* Gd4Te7 (P-4m2): HSE06 calculated band gap 0.00 eV
* MgBeSi2P4 (#82): an optimally tuned hybrid calculated band gap 2.15 eV
* PbMg2Cl6 (#162): HSE06 calculated band gap 4.87 eV
* Sr2AuSb (#225): HSE06 calculated band gap 0.83 eV
* C4H4N8 (#14): DD-r2SCANH calculated band gap 5.84 eV
* SrMg2P2 (#164): r2SCAN calculated band gap 1.81 eV
* Ba2As2Se5 (#4): GW (G₀W₀@HSE06) calculated band gap 2.07 eV [measured: band gap 1.45 eV (monoclinic Ba2As2Se5 type, powder, diffuse reflectance)]
* NaGaSi2O6 (C2/c): an optimally tuned hybrid with spin-orbit coupling calculated band gap 8.19 eV